{"compound": "Rb2LiYSb2", "space_group": "Ibam", "method": "r2SCAN+rVV10", "hole mass (along a) [m_e]": 0.53, "hole mass (along c) [m_e]": 0.59, "hole mass (along b) [m_e]": 7.2}
{"compound": "K3NaMg2Cl8", "space_group": "P-3m1", "method": "r2SCAN+rVV10", "hole mass (in the ab plane) [m_e]": 2.6, "hole mass (along c) [m_e]": 45}
{"compound": "UNa4O5", "space_group": "I4/m", "method": "r2SCAN meta-GGA", "hole mass (in the ab plane) [m_e]": 3.6, "hole mass (along c) [m_e]": 3.9}
{"compound": "MgCdSeS", "space_group": "R3m", "method": "r2SCAN+rVV10", "hole mass (in the ab plane) [m_e]": 0.58, "hole mass (along c) [m_e]": 8.1}
{"compound": "PuS2Br2", "space_group": "C2/m", "method": "r2SCAN+rVV10", "hole mass (at 4° from the normal to the ab plane) [m_e]": 4.3, "hole mass (at 4° from a) [m_e]": 10, "hole mass (along b) [m_e]": 19}
{"compound": "VIn2LiCl5", "space_group": "Cmc21", "method": "r2SCAN+U+rVV10", "hole mass (along c) [m_e]": 1.8, "hole mass (along a) [m_e]": 2.0, "hole mass (along b) [m_e]": 7.4}
{"compound": "TcCs2I4Br2", "space_group": "C2/m", "method": "r2SCAN+rVV10", "hole mass (along b) [m_e]": 0.57, "hole mass (at 26° from [101]) [m_e]": 0.95, "hole mass (at 12° from [10−1]) [m_e]": 42}
{"compound": "BaBe(PO4)F", "space_group": "Cc", "method": "r2SCAN meta-GGA", "hole mass (at 4° from a) [m_e]": 7.6, "hole mass (along b) [m_e]": 9.7, "hole mass (at 4° from the normal to the ab plane) [m_e]": 25}
{"compound": "LiAg2PdBr6", "space_group": "P1", "method": "r2SCAN+rVV10", "hole mass (at 9° from [1−10]) [m_e]": 2.7, "hole mass (at 16° from [11−1]) [m_e]": 4.4, "hole mass (at 15° from [111]) [m_e]": 7.3}
{"compound": "HgP2", "space_group": "Pna21", "method": "r2SCAN meta-GGA", "hole mass (along c) [m_e]": 0.44, "hole mass (along a) [m_e]": 0.51, "hole mass (along b) [m_e]": 0.52}
{"compound": "CoNa2GeO4", "space_group": "Pmn21", "method": "r2SCAN+U", "hole mass (along a) [m_e]": 9.7, "hole mass (along c) [m_e]": 14}
{"compound": "NbMn2Te3", "space_group": "P21/m", "method": "r2SCAN+rVV10", "hole mass (along b) [m_e]": 0.12, "hole mass (along c) [m_e]": 3.0, "hole mass (normal to the bc plane) [m_e]": 21}
{"compound": "InTe", "space_group": "R3m", "lab value": "InTe (I4/mcm): hole mass 0.2 m_e (in the basal plane, ARPES), hole mass 2 m_e (along c, ARPES)", "method": "r2SCAN+rVV10", "hole mass (in the ab plane) [m_e]": 0.99, "hole mass (along c) [m_e]": 0.097}
{"compound": "Au3Rb3As2", "space_group": "R-3m", "method": "r2SCAN+rVV10", "hole mass (in the ab plane) [m_e]": 1.0, "hole mass (along c) [m_e]": 0.50}
{"compound": "Sr2MnS3", "space_group": "Pnma", "method": "r2SCAN meta-GGA", "hole mass (along c) [m_e]": 3.3, "hole mass (along a) [m_e]": 6.4, "hole mass (along b) [m_e]": 14}
{"compound": "Pu3PbRb2O12", "space_group": "R-3m", "method": "r2SCAN meta-GGA", "hole mass (in the ab plane) [m_e]": 9.7}
{"compound": "Rb2TlGe2Cl7", "space_group": "C2/m", "method": "r2SCAN+rVV10", "hole mass (along a) [m_e]": 0.19, "hole mass (along b) [m_e]": 0.19, "hole mass (normal to the ab plane) [m_e]": 26}
{"compound": "PdCs2I2Cl4", "space_group": "I4/mmm", "method": "r2SCAN+rVV10", "hole mass (in the ab plane) [m_e]": 1.6, "hole mass (along c) [m_e]": 1.1}
{"compound": "Ga2SrI8", "space_group": "C2/m", "method": "r2SCAN+rVV10", "hole mass (at 10° from [101]) [m_e]": 2.3, "hole mass (at 26° from [10−1]) [m_e]": 3.8, "hole mass (along b) [m_e]": 6.7}
{"compound": "ErPr2Cs3Te6", "space_group": "C2/m", "method": "r2SCAN+rVV10", "hole mass (along a) [m_e]": 0.40, "hole mass (along b) [m_e]": 0.40, "hole mass (normal to the ab plane) [m_e]": 2.6}
{"compound": "NiMgPbO4", "space_group": "Imma", "method": "r2SCAN+U", "hole mass (along a) [m_e]": 0.72, "hole mass (along b) [m_e]": 45}
{"compound": "TcTlF6", "space_group": "R-3m", "method": "r2SCAN meta-GGA", "hole mass (in the ab plane) [m_e]": 11, "hole mass (along c) [m_e]": 16}
{"compound": "CrCaCs2I6", "space_group": "C2/m", "method": "r2SCAN+U+rVV10", "hole mass (along a) [m_e]": 1.5, "hole mass (along b) [m_e]": 7.4}
{"compound": "Bi3Ag3GeS8", "space_group": "R-3m", "method": "r2SCAN meta-GGA", "hole mass (in the ab plane) [m_e]": 0.30, "hole mass (along c) [m_e]": 0.63}
{"compound": "WTbBa2O6", "space_group": "C2/m", "method": "r2SCAN+U", "hole mass (along a) [m_e]": 2.8, "hole mass (along b) [m_e]": 3.0}
{"compound": "Ti3ZrCa4Si4O20", "space_group": "P-1", "method": "r2SCAN meta-GGA", "hole mass (at 16° from [110]) [m_e]": 2.6, "hole mass (at 6° from [101]) [m_e]": 5.2, "hole mass (at 24° from [1−10]) [m_e]": 17}
{"compound": "RbCl2F7", "space_group": "P-1", "method": "r2SCAN meta-GGA", "hole mass (at 4° from a) [m_e]": 12}
{"compound": "BaSbAsO6", "space_group": "P312", "method": "r2SCAN meta-GGA", "hole mass (in the ab plane) [m_e]": 5.2, "hole mass (along c) [m_e]": 4.8}
{"compound": "Co2NbYSb2", "space_group": "Pmn21", "method": "r2SCAN meta-GGA", "hole mass (along c) [m_e]": 1.8, "hole mass (along a) [m_e]": 2.4, "hole mass (along b) [m_e]": 4.0}
{"compound": "Ag6SbAsS6", "space_group": "R3", "method": "r2SCAN meta-GGA", "hole mass (in the ab plane) [m_e]": 0.46, "hole mass (along c) [m_e]": 1.1}
{"compound": "TcHg2NaO4", "space_group": "I-4m2", "method": "r2SCAN+rVV10", "hole mass (in the ab plane) [m_e]": 0.61, "hole mass (along c) [m_e]": 0.76}
{"compound": "InCa2S4", "space_group": "P-1", "method": "r2SCAN meta-GGA", "hole mass (at 13° from b) [m_e]": 3.7, "hole mass (at 13° from a) [m_e]": 8.8}